1. lithium azide (LiN3) in C2/m: LAK volume 10.7 A^3/atom
2. Ba2B6O9(OH)4 in P2_1: r²SCAN0 volume 9.8 A^3/atom [observed: volume 9.86 Å³/atom (296 K, diffraction)]
3. dipotassium magnesium dicarbonate (K2Mg(CO3)2) in R-3m: rev-vdW-DF2 volume 12.1 A^3/atom
4. fcc platinum: revTPSS volume 15.0 A^3/atom [observed: volume 15.09 Å³/atom (diffraction)]
5. blue vitriol (CuSO4·5H2O): vdW-DF-cx volume 8.6 A^3/atom [observed: volume 8.72 Å³/atom (diffraction)]
6. sillenite-type Bi12TiO20: vdW-DF3-opt2 volume 16.1 A^3/atom [observed: volume 16.09 Å³/atom (293 K, diffraction)]
7. demicheleite-(I) (bismuth sulfide iodide): optB88-vdW volume 31.6 A^3/atom [observed: volume 29.62 Å³/atom (diffraction)]
8. chalcopyrite silver indium ditelluride: vdW-DF-cx volume 33.4 A^3/atom [observed: volume 33.02 Å³/atom (diffraction)]
9. TbB2 in P6/mmm: optB86b-vdW volume 12.2 A^3/atom [observed: volume 12.20 Å³/atom (diffraction)]
10. nickel monoxide (NiO) in Fm-3m: PBE+U volume 9.6 A^3/atom [observed: volume 9.11 Å³/atom (diffraction)]
11. chalcopyrite CuAlS2 in I-42d: LAK volume 19.1 A^3/atom [observed: volume 18.38 Å³/atom (diffraction)]
12. TlCuSe2 in I-42d: r²SCAN-L volume 26.2 A^3/atom [observed: volume 24.81 Å³/atom (diffraction)]
13. body-centered tetragonal indium metal: AM05 volume 25.6 A^3/atom [observed: volume 25.49 Å³/atom (diffraction)]
14. zircon-type yttrium orthoarsenate in I4_1/amd: HSE volume 13.0 A^3/atom [observed: volume 12.40 Å³/atom (diffraction)]
15. niobium triselenide (NbSe3) in P2_1/m: PBE0 volume 23.0 A^3/atom [observed: volume 21.39 Å³/atom (diffraction)]
16. TbB4 in P4/mbm: vdW-DF2 volume 10.5 A^3/atom [observed: volume 10.22 Å³/atom (diffraction)]
17. IrO2 in P42/mnm: BEEF-vdW volume 11.0 A^3/atom [observed: volume 10.68 Å³/atom (diffraction)]
18. BaPd(IO3)4 in P1: r²SCAN volume 16.9 A^3/atom [observed: volume 16.60 Å³/atom (293 K, diffraction)]
19. chromium trifluoride (CrF3) in R-3c: rev-vdW-DF2 volume 11.7 A^3/atom
20. GdRh2Si2 in I4/mmm: r²SCAN+D3 volume 16.2 A^3/atom
21. kagome-staircase nickel orthovanadate: GGA-PBE volume 10.8 A^3/atom [observed: volume 10.70 Å³/atom (299 K, diffraction)]
22. cuprostibite (dicopper antimonide): HSE06+D3 volume 15.3 A^3/atom [observed: volume 16.28 Å³/atom (diffraction)]
23. EuIr2Si2 in I4/mmm: PBE+D3 volume 16.7 A^3/atom [observed: volume 16.78 Å³/atom (diffraction)]
24. GdPt in Pnma: r²SCANh volume 22.6 A^3/atom [observed: volume 22.25 Å³/atom (diffraction)]